Calculated properties

crystal, symmetry, case, functional, remark, result, experiment
K2MgZnF6, Fm-3m, -, HSE, doubtful: it includes the strain energy of another functional's geometry, mixing energy relative to KMgF3 and KZnF3 in the Pm-3m structure 0.501 meV/atom, -
LiSi2N3, -, "(110) thin film, thickness ≈ 9 Å, indices referred to the ordered cell, Ag substituted for the outermost Li", r²SCAN, -, electron affinity χ 2.48 eV, -
bronze-phase TiO2(001) slab, -, 19.0 Å thin film, LAK, -, electron affinity χ 4.30 eV, "TiO2 (rutile, P42/mnm): electron affinity 4 eV"
CuPt-ordered InAs0.5Sb0.5(11-20) slab, -, 8.9 Å thin film, GGA-PBE, -, electron affinity χ 3.74 eV, -
ordered Ba0.5Ca0.5TiO3, "Amm2, No. 38", "Cs_Ba, 1 in every 4 substituted", HSE, "doubtful: the run may have ended in a false, metastable or unconverged electronic or spin state", theoretical largest gap near E_F 3.686 eV; net spin magnetization integrated over the cell 0.003 μ_B; largest local spin magnetic moment μ_spin 0.000 μ_B, -
CrWB2, Amm2, "(010) surface, 4.5 Å film", GGA-PBE, doubtful, surface energy 3.94 J m⁻², -
magnesium tin nitride MgSnN2, "R3m, No. 160", "(11-20) surface plane, 6.8 Å thin film", HSE, -, theoretical energy band gap 1.36 eV, "bulk MgSnN2 (alloy, Fm-3m): band gap 2.3 eV"
Sn2SiGe3(010) slab, "Cm, No. 8", 8.5-Å-thick slab passivated with hydrogen, HSE, -, electron affinity χ 3.37 eV, -
Pt(111) slab, -, 11.5 Å thin film, GGA-PBEsol, doubtful: it includes the strain energy of another functional's geometry, surface energy 1.96 J m⁻², Pt (Fm-3m): mean surface energy 2.28 J/m² (solid at melting point)
In2BAs3(100) slab, "Imm2, No. 44", 7.8 Å thin film, PW91, -, surface energy 0.36 J m⁻², -
ZrSnS2Se2, "Pm, No. 6", "I_Se (next to 2 Sn and 1 Zr), 1 in every 8 substituted", r2SCAN+rVV10, doubtful: it includes the strain energy of another functional's geometry, substitution energy -0.56 eV, -
Li-In-Ga compound Li3InGa, "R3m, No. 160", -, RPBE, -, bulk elastic modulus 31 GPa, -
scandium indium nitride Sc2InN3, "P-3m1, No. 164", "Sn_In, 1 in every 8 substituted", GGA-PBEsol, -, substitution energy 0.22 eV, -
cristobalite-type GeO2, "P41212, No. 92", -, GGA-PBEsol, -, unit cell dimension a 4.966 angstrom; lattice constant c 7.175 angstrom, "a = 4.99, c = 7.06 Å (α-cristobalite type)"
vanadium iron bismuth antimonide V4Fe4Bi3Sb, "P-43m, No. 215", -, SevenNet-0 (machine-learned potential), -, largest normal-mode wavenumber at the simulation cell's Brillouin-zone center 225.5 cm⁻¹; mixing energy relative to VFeSb and VFeBi in the F-43m structure 1.633 meV/atom, -
copper rhodium selenide CuRh2Se4, "I41/amd, No. 141", "neutral V_Se, 28-atom simulation cell", r²SCAN, -, mean density of states in a window of roughly ±0.4 eV centred on E_F 0.414 states/eV per atom, -